Calculated properties

r2SCAN run on Sr3TlN (space group Pm-3m, No. 221) finished: width of the hyperbolic range of photon energy = 0.00 eV, chroma C* = 2, lightness L* = 58, redness a* = 1, yellowness b* = 2, least plasma energy over polarisations = 1.15 eV
r2SCAN run on Li3IBr2 (space group Cmc21, No. 36) finished: net magnetic moment = 0.00 μB/atom
anisotropic Eliashberg theory in r2SCAN run on SrNiSb (space group P-6m2, No. 187) finished: superconducting temperature by anisotropic Eliashberg theory in r2SCAN = 0.0 K
a learned potential, which relaxed it where DFT didn't run on LiWO3 (space group R3c, No. 161) finished: volume, as a learned potential alone relaxes it = 10.23 Å³ per atom, formation energy, as a learned potential alone relaxes it = -2.242 eV per atom, energy above rivals, as a learned potential alone relaxes it = 64 meV per atom
r2SCAN, for the best-conducting or the mean polarisation run on K4HCl2 (space group R-3m, No. 166) finished: photon energy at which transitions between bands give an ε2 of 1 for the best-conducting or the mean polarisation = 4.87 eV, energy of the lowest plasmon for the best-conducting or the mean polarisation = 1.52 eV
an independent-particle absorption spectrum (r2SCAN+rVV10, shifted to HSE06's gap) run on NaNbTe2 (space group P63/mmc, No. 194), gap: HSE06, wavelength: 1064, thickness: 500 (remark: on HSE06's gap) finished: absorption coefficient at 1064 nm = 2.21 per μm, limiting solar efficiency of a film 500 nm thick = 20.2 %, refractive index at 1064 nm = 4.62, birefringence at 1064 nm = 1.974
r2SCAN+rVV10 run on cubic perovskite CsNbO3 finished: volume = 13.9 Å³/atom; vs expt.: CsNbO3 (P21/c): volume 18.67 Å³/atom (diffraction)
r2SCAN run on Rb3NaF4 (space group R-3m, No. 166) finished: volume = 19.5 Å³/atom
r2SCAN+rVV10 run on Ga3Te4Cl (space group Cm, No. 8) finished: density-of-states mass of the electrons = 0.55 mₑ, electron mass in the lightest direction = 0.18 mₑ, electron mass in the heaviest direction = 0.90 mₑ, electrons' distance to the next band at their edge = 0.70 eV, density-of-states mass of the holes = 1.40 mₑ, hole mass in the lightest direction = 0.25 mₑ
HSE06 run on Sn2OS (space group P4/nmm) finished: calculated band gap = 1.62 eV
r2SCAN+rVV10 run on Y2C2BrF (space group C2/m, No. 12) finished: spin polarisation of the current, negative for the minority spin = 0.0 %, root-mean-square Fermi velocity = 7.12 10⁵ m/s, lowest plasma frequency of any direction = 0.31 eV, resistivity times mean free path = 23.5 10⁻¹⁶ Ω m², resistivity times mean free path, along the best axis = 11.3 10⁻¹⁶ Ω m², highest plasma frequency of any direction = 5.89 eV
r2SCAN run on Li2BeSiO4 (space group I-4, No. 82) finished: volume = 8.8 Å³/atom; vs expt.: Li2BeSiO4 (Pc): volume 8.88 Å³/atom (diffraction)
r2SCAN, for the best-conducting or the mean polarisation run on Ca4MgHg5 (space group P4/mmm, No. 123) finished: energy of the lowest plasmon for the best-conducting or the mean polarisation = 7.21 eV
r2SCAN run on CaV2O6 (space group I4/mmm, No. 139) finished: static dielectric constant = 157.4; vs expt.: CaV2O6 (monoclinic, C2/m): static permittivity 10.2 (ceramic, microwave frequency, 95.5% dense)
r2SCAN+rVV10 run on LiBi2 (space group Fm-3m) finished: formation energy = -0.21 eV/atom
r2SCAN+rVV10 run on CsGeClF2 (space group P21/m, No. 11) finished: lowest optical vibration at Γ = 30 cm⁻¹, highest vibration at Γ, with the longitudinal shift = 564 cm⁻¹, mean frequency of the polar vibrations = 71 cm⁻¹
r2SCAN+rVV10 run on PbPdF6 (space group R-3) finished: density = 6.04 g/cm³, energy above competing phases = 31 meV/atom, cohesive energy = 3.54 eV/atom
r2SCAN run on Si4CH3Br (space group P3) finished: mean electron effective mass = 0.34 m_e
r2SCAN run on Cu2As3P (space group R-3, No. 148) finished: density = 6.31 g/cm³, energy above competing phases = 172 meV/atom, cohesive energy = 3.19 eV/atom, states at Fermi level = 0.41 per eV per atom
anisotropic Eliashberg theory in r2SCAN run on Zr2Ga3 (space group Fdd2, No. 43) finished: superconducting temperature by anisotropic Eliashberg theory in r2SCAN = 0.1 K
r2SCAN run on Cs10Zr5AsF27 (space group Cm, No. 8) finished: net magnetic moment = 0.00 μB/atom
r2SCAN run on Mn2FeNi (space group P4/mmm, No. 123) finished: net magnetic moment = 0.48 μB/atom
HSE06 run on Ni2MnO4 (space group Cmmm, No. 65) finished: net magnetic moment = 0.43 μB/atom
r2SCAN+D4 run on Te3Cl2 (space group P21/c, No. 14) finished: volume = 31.5 Å³/atom; vs expt.: volume 30.26 Å³/atom (diffraction)
PBEsol run on BaSrAl2Si2 (space group Pmm2, No. 25) finished: logarithmic mean energy of the phonons that couple = 11.6 meV, London penetration depth without defects = 78 nm, coherence length without defects = 67 nm, spread of the superconducting gap over the Fermi surface = 54 %, product of λ and the phonons' mean square energy = 205 meV²
r2SCAN+rVV10 run on RbNa(BH4)2 (space group R-3m, No. 166) finished: formation energy = -0.41 eV/atom
r2SCAN+rVV10 run on rock-salt ScSb finished: formation energy = -1.13 eV/atom; vs expt.: formation enthalpy -224 kJ/mol, or -1.161 eV/atom (298 K, direct synthesis calorimetry)
HSE06 run on K2MgTa2O7 (space group R-3m, No. 166) finished: calculated least direct gap = 5.04 eV
r2SCAN, from the optical spectrum run on BaCaCuGa (space group Amm2) finished: plasma energy of the free electrons = 3.58 eV
r2SCAN run on Tl2SrO2 (space group P-3m1, No. 164) finished: electronic permittivity = 6.10, lowest optical vibration at Γ = 32 cm⁻¹, highest vibration at Γ, with the longitudinal shift = 442 cm⁻¹
r2SCAN, from the optical spectrum run on CaYSe2 (space group R-3m, No. 166) finished: plasma energy of the free electrons = 4.40 eV
r2SCAN run on K3YF6 (space group Fm-3m, No. 225) finished: formation energy = -3.50 eV/atom